Simulation summary

[PET-OMAD-S (machine-learned potential)] orthorhombic-I ZrO₂ (space group Pbca), -1.6% (001) biaxial strain: cell volume per atom = 10.9 Å³ per atom; vs observed: unstrained ZrO2 (P21/c): volume 11.74 Å³/atom (diffraction)
[GGA-PBEsol] orthorhombic AgBi (space group Cmcm): cell volume per atom = 23.6 Å³ per atom
[HSE] WTa3S7Te (space group Pm) (remark: doubtful: it includes the strain energy of another functional's geometry): ΔEf = -0.98 eV per atom
[HSE] orthorhombic Cs₄Au₂AsP (space group Amm2): unit-cell edge length a = 6.837 angstrom, unit-cell edge length b = 11.07 angstrom, cell parameter along the c axis = 7.767 angstrom, crystallographic density Dx = 5.827 g/cc, average nearest-neighbour interatomic distance = 3.054 angstrom, minimum first-shell coordination distance d_min of As = 2.512 angstrom
[vdW-DF-cx] Pd3PtCu4 (space group Im-3m): electronic DOS in a window of about ±0.4 eV centered on the Fermi energy = 1.104 states/eV per atom
[HSE] orthorhombic BaCa₃O₄ (space group Cmmm), pressure: 1.5 GPa: unit-cell edge length a = 7.079 angstrom, unit-cell edge length b = 9.977 angstrom, cell parameter along the c axis = 3.510 angstrom, crystallographic density Dx = 4.308 g/cc, average nearest-neighbour interatomic distance = 2.443 angstrom, minimum first-shell coordination distance d_min of O = 2.389 angstrom
[TM] AuZn2Pd (space group P4/mmm): ΔEf = -0.39 eV per atom
[DFT-LDA] monoclinic SnPtS₂Se₂ (space group Pm): orientationally averaged effective hole mass (harmonic average) = 0.573 m_0
[revPBE0] orthorhombic Ga₂Al₃As₄Sb (space group Imm2): computed Eg = 2.28 eV
[GGA-PBEsol] Ga5N4P (space group R3m): electronic DOS in a window of about ±0.2 eV centered on the Fermi energy = 0.063 states/eV per atom
[PET-MAD-S 1.6 (machine-learned potential)] tetragonal Mg₂Hg₂ZnSe₅ (space group I4̄m2) (remark: without LO-TO splitting): highest Γ-point phonon frequency = 324 1/cm
[mBEEF] cubic MoZn₁₂ (space group Im3̄): electronic DOS in a window of about ±0.4 eV centered on the Fermi energy = 0.300 states/eV per atom